Computed values

Q: What does PET-OMAD-S (machine-learned potential) give for ScZrN2 [P4/mmm] ([110] axis strained uniaxially by -0.5%) (remark: without LO-TO splitting)?
A: The highest-frequency Γ mode without LO–TO splitting is 548 cm^-1.

Q: What does optB88-vdW give for LiCa2NTe [P4/mmm] (remark: without LO-TO splitting)?
A: The highest-frequency Γ mode without LO–TO splitting is 388 cm^-1.

Q: What does GGA-PBEsol give for zircon-type lutetium phosphate (pressurized to 6 GPa) (remark: without LO-TO splitting)?
A: The highest-frequency Γ mode without LO–TO splitting is 1081 cm^-1.
Experiment gives LuPO4 (I41/amd) at ambient pressure a highest zone-centre phonon of 1069 cm⁻¹ (single crystal, polarized micro-Raman at room temperature).

Task: estimate the MACE-MPA-0 (machine-learned potential) result for RhPt5 [Cmmm] (+3% (010) biaxial strain) (remark: without LO-TO splitting).
Answer: highest-frequency Γ mode without LO–TO splitting 179 cm^-1

Q: What does GGA-PBEsol give for B4PAsSb2 [Amm2] (-1.5% (010) biaxial strain) (remark: without LO-TO splitting)?
A: The highest-frequency Γ mode without LO–TO splitting is 711 cm^-1.

Q: What does SevenNet-l3i5 (machine-learned potential) give for Al2SeSTe [Cc] (remark: without LO-TO splitting)?
A: The highest-frequency Γ mode without LO–TO splitting is 427 cm^-1.

Task: estimate the r²SCAN result for Ga4As3Bi [P-43m] (remark: without LO-TO splitting).
Answer: highest-frequency Γ mode without LO–TO splitting 244 cm^-1

Task: estimate the r²SCAN result for CaMg2H6 [P4/mmm] (+2.4% (110) biaxial strain) (remark: without LO-TO splitting).
Answer: highest-frequency Γ mode without LO–TO splitting 1642 cm^-1

Q: What does GGA-PBEsol give for Na2Li2SSe [P4mm] (remark: doubtful; without LO-TO splitting)?
A: The highest-frequency Γ mode without LO–TO splitting is 427 cm^-1.

Task: estimate the r²SCAN result for Nb6C2ON3 [Cm] (-1.2% (001) biaxial strain) (remark: without LO-TO splitting).
Answer: highest-frequency Γ mode without LO–TO splitting 734 cm^-1

Task: estimate the r2SCAN+D3(BJ) result for ZrS3 [P21/m] (+3% uniaxial strain along [010], other dimensions held) (remark: without LO-TO splitting).
Answer: highest-frequency Γ mode without LO–TO splitting 542 cm^-1
In experiments on unstrained ZrS3 (ZrSe3 type, P21/m), the highest zone-centre phonon is 530 cm⁻¹ (Ag mode, S-S pair stretch, Raman).

Q: What does r2SCAN+rVV10 give for 2H-MoTe2 [P63/mmc] (remark: without LO-TO splitting)?
A: The highest-frequency Γ mode without LO–TO splitting is 293 cm^-1.
In experiments on it, the highest zone-centre phonon is 290 cm⁻¹ (micro-Raman).